Simulation summary

Q: What does HSE06+D3(BJ) give for monoclinic SrBi2O4 (C2/m) (+1% uniaxial strain along [001])?
A: The calculated bandgap is 3.74 eV.

Task: estimate the GAM result for tetragonal BeCdHg2Te4 (I-4).
Answer: calculated bandgap 0.15 eV

Q: What does HSE06 hybrid DFT give for B1 strontium sulfide?
A: The calculated bandgap is 3.39 eV.
When it is measured, the band gap is 4.3 eV (face-centred cubic).

Task: estimate the HSE06 hybrid DFT result for trigonal Ga2AlP3 (P3m1) (on the lattice of Ga2AlAs3).
Answer: calculated bandgap 1.85 eV

Task: estimate the HSE03 result for CaZnPN (P4/nmm) (on the lattice of CaNiPN).
Answer: calculated bandgap 0.00 eV

Task: estimate the HSE06 hybrid DFT result for monoclinic Sn3Ge3S3Te2Se (Cm).
Answer: calculated bandgap 0.68 eV

Task: estimate the HSE06 hybrid DFT result for orthorhombic PdO2F (C2221) (on the lattice of NiO2F).
Answer: calculated bandgap 0.00 eV

Q: What does HSE06 hybrid DFT give for Ba3V2O8 (R-3m) (+1.5% uniaxial strain along [1-100], other dimensions held)?
A: The calculated bandgap is 5.36 eV.
In experiments on unstrained Ba3V2O8 (R-3m), the band gap is 3.8 eV (powder, diffuse reflectance).

Task: estimate the HSE06 hybrid DFT result for trigonal Nb4W5 (P-3m1).
Answer: calculated bandgap 0.00 eV

Task: estimate the DD-RSH-CAM result for orthorhombic Cd2ZnSe3 (Cmc21).
Answer: calculated bandgap 2.28 eV
Measurements on Cd2ZnSe3 (alloy, P63mc) find a band gap of 1.99 eV (295 K, photoluminescence).

Q: What does DFT (PBEsol) give for rhombohedral ordered CdS0.8Se0.2 (R3m) (at 6 GPa)?
A: The calculated bandgap is 0.81 eV.

Q: What does DD-RSH-CAM give for Al4N3P (Cm) (+2.25% shear strain between [010] and [100])?
A: The calculated bandgap is 1.49 eV.

Q: What does vdW-DF-cx give for HfTiAg (P4/nmm)?
A: The calculated bandgap is 0.00 eV.

Task: estimate the HSEsol result for cubic Lu2AgSn (Fm-3m).
Answer: calculated bandgap 0.00 eV

Q: What does evGW0@r2SCAN give for Rb2La2SSe3 (P3m1)?
A: The calculated bandgap is 3.70 eV.

Task: estimate the mBEEF result for KSnGaF6 (P312).
Answer: calculated bandgap 4.19 eV